Calculated properties

Calculations on CaMgSi [Pnma] (+1.6% uniaxial strain along [001]) with DFT (PBE) (remark: without LO-TO splitting) yield a highest phonon wavenumber at q = 0 (without LO–TO splitting) of 284 cm^-1. With Tersoff (force field), we obtain for SiGe [P-3m1, trigonal] ((11-20) in-plane biaxial strain of +2.4%, no out-of-plane cell relaxation) (remark: without LO-TO splitting) a highest phonon wavenumber at q = 0 (without LO–TO splitting) of 479 cm^-1. Experiment gives Si0.5Ge0.5 (diamond-type random alloy, Fd-3m) a highest zone-centre phonon of 490 cm⁻¹ (film, 300 K, Raman scattering). With DFT (PBE), we obtain for MnSiO4 [Cmmm, orthorhombic] (remark: not the ground state; without LO-TO splitting) a highest phonon wavenumber at q = 0 (without LO–TO splitting) of 829 cm^-1. Calculations on trigonal Se [P3121] with PBE+D3+SOC (remark: doubtful: it relaxed to a cell whose proportions differ from the given one's by over 8%; without LO-TO splitting) yield a highest phonon wavenumber at q = 0 (without LO–TO splitting) of 204 cm^-1. Experimentally, it has a highest zone-centre phonon of 233 cm⁻¹ (trigonal, vibrational spectroscopy). Calculations on PtHg2 [P4/mmm, tetragonal] (+3% [110] uniaxial strain) with PET-MAD-S 1.6 (machine-learned potential) (remark: without LO-TO splitting) yield a highest phonon wavenumber at q = 0 (without LO–TO splitting) of 163 cm^-1. Calculations on Cd2AsBr [R3m, rhombohedral] (using the Cd2AsI cell parameters) with DFT-LDA (remark: without LO-TO splitting) yield a highest phonon wavenumber at q = 0 (without LO–TO splitting) of 213 cm^-1. With DFT-LDA, we obtain for α-CsPbI3 (external pressure of 2 GPa) (remark: without LO-TO splitting) a highest phonon wavenumber at q = 0 (without LO–TO splitting) of 131 cm^-1. Calculations on CsRbGe2I6 [Pm] with PET-MAD-S 1.6 (machine-learned potential) (remark: without LO-TO splitting) yield a highest phonon wavenumber at q = 0 (without LO–TO splitting) of 182 cm^-1.